Simulation summary

Nb4Ru (Fmmm) | PET-OMat-S (machine-learned potential) | average volume per atom: 17.4 A^3/atom
ordered Zn0.25Cd0.25Hg0.5Te (P-42m, tetragonal) | revTPSS | average volume per atom: 33.4 A^3/atom
Al4 Au1 Ca2 Pt5 (Cmmm, orthorhombic) | r2SCAN-L | average volume per atom: 18.2 A^3/atom
Ag2 Mg1 Se4 (I4_1/a, tetragonal) | r²SCAN | average volume per atom: 22.5 A^3/atom
Cu1 Fr2 I6 Mo1 (Fm-3m, cubic), at 0.5 GPa | BEEF-vdW (remark: not the ground state) | average volume per atom: 39.6 A^3/atom
CdGaAsS (R3m), -1% biaxial strain in the (0001) plane | GGA-PBEsol | average volume per atom: 23.2 A^3/atom
ordered In0.5Al0.5As0.5Sb0.5 (Pmm2, orthorhombic) | HSE | average volume per atom: 28.6 A^3/atom
eta-Ti3N2, at 15 GPa | GFN1-xTB (tight binding) | average volume per atom: 10.2 A^3/atom
Si2 Sn1 (I-4m2, tetragonal), -2% biaxial strain in the (001) plane | GFN1-xTB (tight binding) | average volume per atom: 24.7 A^3/atom
Ga1 Pt1 Ta1 (F-43m, cubic) | r²SCAN | average volume per atom: 18.2 A^3/atom
Cu, +2% uniaxial strain along [001] | GFN1-xTB (tight binding) | average volume per atom: 14.0 A^3/atom; vs measured: unstrained Cu (Fm-3m): volume 11.60 Å³/atom (diffraction)
As4 Ga4 Hg1 Te1 (R3m, rhombohedral) | PET-OMat-S (machine-learned potential) | average volume per atom: 26.0 A^3/atom
rock-salt YAs (Fm-3m, cubic) | MS-PBEl | average volume per atom: 24.9 A^3/atom; vs measured: volume 24.21 Å³/atom (diffraction)
AgGaSe2 (P3m1) | HSE | average volume per atom: 22.0 A^3/atom; vs measured: AgGaSe2 (I-42d): volume 24.26 Å³/atom (diffraction)
In2 Rh2 Sn1 (P-3m1, trigonal), -3% biaxial strain in the (0001) plane | SevenNet-l3i5 (machine-learned potential) | average volume per atom: 19.6 A^3/atom
ZrNbCN (P21/m) | GGA-PBEsol | average volume per atom: 11.5 A^3/atom
B2 C2 Mg1 (Pnnm, orthorhombic), at 10 GPa | PET-MAD-S 1.6 (machine-learned potential) | average volume per atom: 8.6 A^3/atom
C1 V2 (R-3m, rhombohedral) | GGA-PBEsol | average volume per atom: 10.8 A^3/atom; vs measured: C1 V2 (Pbcn): volume 10.99 Å³/atom (diffraction)
Ag1 O4 P1 Sr1 (Cmcm, orthorhombic) | r²SCAN | average volume per atom: 14.1 A^3/atom
Ta3Nb4 (I4/mmm), -1.6% biaxial strain in the (001) plane | HISS+SOC | average volume per atom: 17.7 A^3/atom
SrMgSSe (R3m) | PET-OMat-S+D3(BJ) (machine-learned potential) | average volume per atom: 23.1 A^3/atom
W2NiAl3 (R-3m) | rev-vdW-DF2 | average volume per atom: 13.7 A^3/atom
TaHf3C4 (Pm-3m) | MACE-MPA-0 (machine-learned potential) | average volume per atom: 12.2 A^3/atom
Al5 N1 P3 Sb1 (Cm, monoclinic) | HSE | average volume per atom: 19.3 A^3/atom
Ca2 Mn1 Ni2 (C2/m, monoclinic) | r²SCAN | average volume per atom: 19.5 A^3/atom
CdGaSbTe (R3m) | PET-OMAD-S (machine-learned potential) | average volume per atom: 31.3 A^3/atom
Cu2 Hg1 S2 Se1 Sn1 Te1 (Cm, monoclinic) | HSE | average volume per atom: 24.5 A^3/atom
Ge1 Si1 Sn1 (P3m1, trigonal), -2% biaxial strain in the (0001) plane | GGA-PBEsol | average volume per atom: 24.8 A^3/atom
CaMg3Te4 (Pm-3m) | vdW-DF3-opt2 | average volume per atom: 27.8 A^3/atom
HgZn3Te4 (Pmm2) | r²SCAN | average volume per atom: 30.1 A^3/atom
Br6 Cs1 In1 Sr1 (P312, trigonal) | optB88-vdW (remark: doubtful: it relaxed to a cell whose proportions differ from the given one's by over 8%) | average volume per atom: 41.2 A^3/atom
ordered Mg0.6Zn0.4S0.6Se0.4 (R3m, rhombohedral), -2.25% uniaxial strain along [1-100] | r²SCAN | average volume per atom: 22.6 A^3/atom